First-principles data

Q: What does optB88-vdW give for ordered GeS0.2Te0.8 [C2/m]?
A: The volume is 26.8 Å³ per atom.

Q: What does BEEF-vdW give for Ti3S2Te4 [P3m1] (remark: doubtful: the average over energy may be far from the value at the Fermi level itself, and can even change the other way)?
A: The density of states within about 0.2 eV of the Fermi level is 0.523 states/eV per atom.

Task: estimate the mBEEF result for Y2IrSi [Amm2] (uniaxially strained by -2% along [001]).
Answer: density of states within about 0.2 eV of the Fermi level 0.661 states/eV per atom and mean Fermi velocity 3.361 10⁵ m/s

Q: What does HSE give for ordered Sr1.5Ca0.5Cu [P4/mmm]?
A: The elastic constant C33 is 37.77 GPa, the elastic constant C44 is 8.51 GPa, the Poisson's ratio (Hill average) is 0.272, the longitudinal speed of sound in a polycrystal is 3.144 km/s, the transverse speed of sound in a polycrystal is 1.760 km/s and the elastic Debye temperature is 178.0 K.

Q: What does r²SCAN give for NiCuPb2 [P-3m1]?
A: The density is 11.38 g/cm³, the mean distance to the nearest neighbour is 2.650 Å, the lattice constant a is 4.174 Å, the lattice constant c is 5.189 Å and the mean distance from the Pb site to its 6 nearest neighbours is 2.737 Å.

Q: What does PET-OMAD-S (machine-learned potential) give for BeIn2SiN4 [I-42m]?
A: The shear modulus (Hill average) is 80.35 GPa, the Young's modulus (Hill average) is 207.3 GPa, the elastic constant C11 is 239.8 GPa, the elastic constant C12 is 109.3 GPa, the elastic constant C13 is 136.5 GPa and the elastic constant C33 is 239.5 GPa.

Q: What does r2SCAN+D3(BJ) give for Ba2ZnO3 [Immm]?
A: The formation energy is -2.16 eV per atom.

Task: estimate the GGA-PBEsol result for CrNiIrPt [Pmmm].
Answer: bulk modulus 272 GPa

Q: What does HSE give for zinc telluride (ZnTe) [F-43m] (uniaxially strained by +2.4% along [001])?
A: The calculated smallest direct gap is 2.148 eV.
Experiment gives unstrained ZnTe (F-43m) a band gap of 2.26 eV.

Q: What does r2SCAN+D3(BJ) give for La2OS2 [Ibam]?
A: The calculated band gap is 1.45 eV.

Task: estimate the r2SCAN+D3(BJ) result for ZrSnPt3Se10 [P3m1] (external pressure of 1.5 GPa).
Answer: density of states within about 0.4 eV of the Fermi level 0.153 states/eV per atom

Q: What does HSE give for MgAgAl4 [C2/m] (+2.4% biaxial strain in the (001) plane)?
A: The calculated band gap is 0.00 eV.

Q: What does GGA-PBEsol give for ordered Ba0.25Sr0.5Ca0.25Se [P2/m] (uniaxially strained by -1% along [100])?
A: The energy relative to the unstrained cell is 0.557 meV/atom and the uniaxial stress, positive in tension is -0.591 GPa.

Q: What does LDA give for Sn2GePb5 [Cmm2]?
A: The volume is 34.1 Å³ per atom.

Task: estimate the HISS+SOC result for CsRbLiInH6 [P3m1].
Answer: calculated smallest direct gap 3.087 eV

Task: estimate the LDA result for Nb2VMn [Fm-3m].
Answer: density of states within about 0.2 eV of the Fermi level 1.011 states/eV per atom and mean Fermi velocity 4.466 10⁵ m/s

Q: What does GFN1-xTB (tight binding) give for Ga2AlP3 [I-4m2]?
A: The volume is 22.1 Å³ per atom.

Task: estimate the PET-OMat-S (machine-learned potential) result for iron monoaluminide (FeAl) [Imma] (external pressure of 4 GPa).
Answer: volume 12.1 Å³ per atom
In the lab, FeAl (Pm-3m) at ambient pressure shows a volume of 12.32 Å³/atom (diffraction).

Q: What does rev-vdW-DF2 give for WMoSn [I4/mmm]?
A: The calculated band gap is 0.00 eV.

Task: estimate the HSE result for PdAg4Sn [C2/m] (remark: without LO-TO splitting).
Answer: highest zone-center phonon frequency 167 cm⁻¹

Q: What does HSE give for ordered NaGaS0.5Se1.5 [C2]?
A: The lattice constant a is 11.55 Å, the lattice constant b is 6.558 Å, the lattice constant c is 6.485 Å, the density is 3.652 g/cm³, the mean distance to the nearest neighbour is 2.458 Å and the β of the conventional cell is 122.8 °.

Task: estimate the HSE result for ZrGaAl2 [I4/mmm] (at 20 GPa) (remark: without LO-TO splitting).
Answer: highest zone-center phonon frequency 372 cm⁻¹

Task: estimate the GGA-PBEsol result for BaScCu2Ge2 [P-3m1] (remark: without LO-TO splitting).
Answer: highest zone-center phonon frequency 240 cm⁻¹

Q: What does HSEsol give for tin monotelluride (SnTe) [Cmc21]?
A: The calculated smallest direct gap is 1.041 eV.
Experiment gives SnTe (NaCl type, Fm-3m) a band gap of 0.18 eV (at L).